When CdSiMoO6 in #149 is calculated with DFT-LDA (remark: doubtful), the mh* (harmonic average over directions) is 1.150 m0.

When chalcostibite CuSbS2 in Pnma (+0.8% biaxial strain in the (001) plane) is calculated with PBE+D3(BJ), the mh* (harmonic average over directions) is 2.947 m0.

In experiments on Ta2O5 (phase not stated), the band gap is 4.0 eV. When Ta2O5 in Pmm2 is calculated with HSE06@PBE, the computed bandgap is 3.88 eV.

When LaLuO3 in #164 is calculated with MACE-MPA-0 (machine-learned potential), the elastic stiffness constant C11 is 172.4 GPa, the elastic stiffness constant C12 is 139.1 GPa, the elastic stiffness constant C13 is 90.44 GPa, the elastic stiffness constant C33 is 150.2 GPa and the elastic stiffness constant C44 is 69.87 GPa.

When PtZnGe2 in #58 is calculated with DFT (PBEsol), the D(E) averaged from about 0.2 eV below to about 0.2 eV above EF is 0.334 states/eV per atom.

We ran DFT (PBE) on In2GeSiO7 in #12 (C2/m configuration, 100% heteroatomic pairs) and found that its volume is 12.9 Å³/atom.

When Pb5SSe4 in Immm (+3.6% uniaxial strain along [001], other dimensions held) is calculated with mBJ, the conduction-band effective mass is 0.20 m0.

As measured, unstrained AlB2 (hexagonal AlB2-type, P6/mmm) has a highest zone-centre phonon of 980 cm⁻¹ (Raman scattering). We ran WC on AlB2 in P6/mmm (+1.5% biaxial strain in the (10-10) plane) (remark: without LO-TO splitting) and found that its highest Γ-point phonon frequency is 995 1/cm.